DFT results

When CaZn2Ga2N4 (space group Cm) is calculated with PBEsol+D3, the formation energy from the elements is -0.74 eV atom⁻¹.
When ScY3O (space group Pm-3m, #221) is calculated with HSE, the bulk modulus B is 66 GPa.
We ran PET-MAD-S 1.6 (machine-learned potential) on InGa2N2As (space group P3m1, #156) and found that its lowest zone-center optical phonon frequency (negative if imaginary) is 73.53 1/cm.
We ran PET-OMAD-S (machine-learned potential) on AgMg2BaSi (space group I4mm, #107) and found that its modulus of rigidity (Hill average) is 24.01 GPa, its Hill-averaged Young's modulus is 60.73 GPa, its elastic constant C11 is 76.74 GPa, its elastic constant C12 is 21.69 GPa, its elastic constant C13 is 30.55 GPa and its elastic constant C33 is 68.02 GPa.
We ran MVS on Al2Na2SeS3 (space group P1, #1) and found that its electron band mass is 0.32 m_e.
When SnHfO4 (space group Cmmm, #65) is calculated with GGA-PBEsol, the atomic volume is 12.3 A^3/atom.
When Ir2TiAl4 (space group R-3m) is calculated with TM, the calculated electronic band gap is 0.00 eV.
We ran PET-OMat-S+D3(BJ) (machine-learned potential) on Zr4HfS3Se7 (space group P3m1, #156) and found that its modulus of rigidity (Hill average) is 27.84 GPa, its Hill-averaged Young's modulus is 68.22 GPa, its elastic constant C11 is 119.8 GPa, its elastic constant C12 is 28.46 GPa, its elastic constant C13 is 14.26 GPa and its elastic constant C33 is 52.55 GPa.
We ran MS-PBEl on Ag3Zr6TiHf2 (space group Cmmm, #65) (+3% biaxial strain in the (001) plane, other dimensions held) and found that its calculated electronic band gap is 0.00 eV.
We ran B1WC on Zn2HgCdSe4 (space group R3m, #160) and found that its calculated electronic band gap is 0.92 eV.
When Mg2Cd4S3Se3 (space group P3m1) (at 1.5 GPa) is calculated with GGA-PBEsol (remark: doubtful), the average ε∞ is 5.950 and the directionally averaged long-wavelength refractive index is 2.439.
We ran LDA on BiCuMgK3O6 (space group C2, #5) (remark: doubtful: the run may have ended in a false, metastable or unconverged electronic or spin state) and found that its calculated electronic band gap is 0.00 eV.
We ran HSE on Sc2Ag4Cu2B (space group I4/mmm) (on the lattice of Sc2Rh4Cu2B) and found that its calculated electronic band gap is 0.00 eV.
Experimentally, AgBr (Fm-3m) has an electronic permittivity of 4.68 and a refractive index of 2.2 (mid-IR optics). When silver bromide (space group P4_2/mnm, #136) is calculated with BLYP (remark: doubtful), the average ε∞ is 4.039 and the directionally averaged long-wavelength refractive index is 2.010.
When AgCsO2 (space group Pmmm, #47) is calculated with N12, the modulus of rigidity (Hill average) is 18.36 GPa, the Hill-averaged Young's modulus is 47.71 GPa, the νH is 0.299, the longitudinal sound velocity vl (polycrystalline) is 3.343 km/s and the vt (polycrystal) is 1.789 km/s.
Experimentally, unstrained SnS2 (berndtite, P-3m1) has a band gap of 2.1 eV. We ran r2SCANh on tin disulfide (space group R-3m, #166) (on the lattice of ZrS2) and found that its calculated electronic band gap is 1.93 eV.
When Ti4C2SbTe (space group P-6m2) is calculated with r²SCAN, the formation energy from the elements is -0.83 eV atom⁻¹.
When Ta2BaS6 (space group P-31m, #162) is calculated with LDA, the elastic constant C44 is 9.86 GPa.
As measured, Pd3Sn (Pm-3m) has a volume of 15.61 Å³/atom (diffraction). We ran r²SCAN on Pd3Sn (space group Pmmn) and found that its atomic volume is 16.0 A^3/atom.
We ran PET-MAD-S 1.6 (machine-learned potential) on Zn4CdS4Se (space group R3m, #160) and found that its atomic volume is 21.2 A^3/atom.
We ran DD-PBE0 on Al5P2AsN2 (space group I-4m2) (at 6 GPa) and found that its calculated smallest valence-to-conduction band gap at the same k-point is 2.538 eV.
We ran r²SCAN on GaAl4NAs4 (space group I-4, #82) and found that its calculated smallest valence-to-conduction band gap at the same k-point is 1.724 eV.
We ran PBEsol+DMFT on RuMnYGe2 (space group F222, #22) and found that its maximum long-time d-shell magnetic moment in the paramagnetic phase is 2.898 μ_B and its largest equal-time local magnetic moment of any d shell is 3.200 μ_B.
When InGeTe2 (space group R-3m) (-0.5% uniaxial strain along [1-100]) is calculated with r²SCAN, the atomic volume is 28.3 A^3/atom.
We ran rev-vdW-DF2 on Ba4AsI5 (space group C2/m, #12) and found that its electron band mass is 0.47 m_e.
We ran r²SCAN on AuV8 (space group I4/mmm, #139) (+2% biaxial strain in the (001) plane) and found that its lowest zone-center optical phonon frequency (negative if imaginary) is 106.2 1/cm.
When Al3Ag2Sc (space group P6/mmm, #191) is calculated with r²SCAN, the formation energy from the elements is -0.23 eV atom⁻¹.
When SrFe2SiP (space group I4mm) is calculated with r²SCAN, the formation energy from the elements is -0.46 eV atom⁻¹.
When double perovskite ScBa2SbO6 is calculated with r²SCAN (remark: without LO-TO splitting), the highest Γ-point phonon frequency is 748 1/cm.
We ran DD-RSH-CAM on SnLiKS2 (space group C2/m, #12) (at 3 GPa) and found that its calculated electronic band gap is 3.14 eV.
We ran r2SCAN+D3(BJ) on Al2Ga2As3Sb (space group Cmm2, #35) (+3% uniaxial strain along [010], other dimensions held) and found that its calculated electronic band gap is 0.64 eV.
When In2Ag3PdZr2 (space group P-4m2, #115) is calculated with MACE-MPA-0 (machine-learned potential), the atomic volume is 19.3 A^3/atom.